PET-MAD-S 1.6 (machine-learned potential) run on ScIn2N3 (#156), +2% biaxial strain in the (0001) plane finished: mean atomic volume = 15.7 Å³ per atom
HSE06 run on Rb5AgO2Te (#123) finished: mean atomic volume = 34.5 Å³ per atom
r2SCAN run on LuInC3N6 (R3c) finished: mean atomic volume = 14.7 Å³ per atom
HSE06 run on Ba2SiS4 (#40) finished: mean atomic volume = 28.7 Å³ per atom
r2SCAN run on La2LuNi2 (#65) finished: mean atomic volume = 24.2 Å³ per atom
HSE06 run on Ag2CdGeSe3Te (#8), -0.8% biaxial strain in the (010) plane finished: mean atomic volume = 27.8 Å³ per atom
r2SCAN run on AlSb, -1.2% biaxial strain in the (001) plane finished: mean atomic volume = 29.2 Å³ per atom [experiment: unstrained AlSb (F-43m): volume = 28.86 Å³/atom (diffraction)]
BEEF-vdW run on LaLuSeS (#8) finished: mean atomic volume = 24.2 Å³ per atom
vdW-DF-cx run on Rb2BiSbO4 (#5) (remark: doubtful: it relaxed to a cell whose proportions differ from the given one's by over 8%) finished: mean atomic volume = 20.2 Å³ per atom
LDA run on Nb3AlC (Pm-3m) finished: mean atomic volume = 15.4 Å³ per atom
vdW-DF3-opt1 run on RbPbSbCl6 (#149) finished: mean atomic volume = 33.3 Å³ per atom
PET-OMat-S (machine-learned potential) run on TaCo2Ga (#225), -1.2% biaxial strain in the (001) plane finished: mean atomic volume = 13.1 Å³ per atom [experiment: unstrained TaCo2Ga (Fm-3m): volume = 12.99 Å³/atom (diffraction)]
PET-OMAD-S+D3(BJ) (machine-learned potential) run on Ca2STe (#123) finished: mean atomic volume = 25.8 Å³ per atom
HSE06 run on ScMn2Si2 (#139) (remark: doubtful) finished: mean atomic volume = 16.7 Å³ per atom
HSE06 run on VCrNi8 (P4/m), +2.4% biaxial strain in the (001) plane finished: mean atomic volume = 10.7 Å³ per atom
r2SCAN run on Rb2K2CdP2 (#166) finished: mean atomic volume = 38.3 Å³ per atom
MS1 run on In2Al2As3Bi (#160) finished: mean atomic volume = 27.9 Å³ per atom
MACE-MPA-0 (machine-learned potential) run on rock-salt GeSe (Fm-3m) finished: mean atomic volume = 22.7 Å³ per atom [experiment: GeSe (Pnma): volume = 22.91 Å³/atom (diffraction)]
PBEsol run on GaB2P2Sb (#156) finished: mean atomic volume = 16.5 Å³ per atom
WC run on HfTa2C3 (Immm) finished: mean atomic volume = 11.4 Å³ per atom
HSE06 run on TaMnIrTl (#216) finished: mean atomic volume = 15.8 Å³ per atom
PET-OMat-S+D3(BJ) (machine-learned potential) run on LiGeP (#156) finished: mean atomic volume = 17.8 Å³ per atom
PET-MAD-S 1.6 (machine-learned potential) run on 4H-SiC, +1% biaxial strain in the (10-10) plane finished: mean atomic volume = 10.5 Å³ per atom [experiment: unstrained SiC (24-layer polytype, R3m): volume = 10.37 Å³/atom (diffraction)]
HISS run on TiIr (#123) finished: mean atomic volume = 14.6 Å³ per atom [experiment: volume = 15.21 Å³/atom (diffraction)]
LDA run on K2PbF6 (P-3m1) finished: mean atomic volume = 14.4 Å³ per atom
r2SCAN run on SrMn2Bi2 (I4/mmm), at 0.5 GPa finished: mean atomic volume = 28.0 Å³ per atom
PET-OMat-S (machine-learned potential) run on Ga4Se2TeS3 (P1) finished: mean atomic volume = 25.8 Å³ per atom
PET-OMat-S (machine-learned potential) run on Pb2Fe2OS2F2 (I4/mmm), -1% biaxial strain in the (001) plane finished: mean atomic volume = 17.1 Å³ per atom
PBEsol run on SrBeSbH (#156), -3% uniaxial strain along [0001] finished: mean atomic volume = 18.1 Å³ per atom
PET-MAD-S 1.6 (machine-learned potential) run on GeTe2 (#140) finished: mean atomic volume = 28.2 Å³ per atom
r2SCAN run on BN (F-43m), +2.4% uniaxial strain along [111] finished: mean atomic volume = 6.0 Å³ per atom [experiment: unstrained BN (F-43m): volume = 5.91 Å³/atom (diffraction)]
PBEsol run on Cr3Si-type Nb3Si, +1% uniaxial strain along [110] finished: mean atomic volume = 16.3 Å³ per atom [experiment: unstrained Nb3Si (Pm-3m): volume = 18.79 Å³/atom (diffraction)]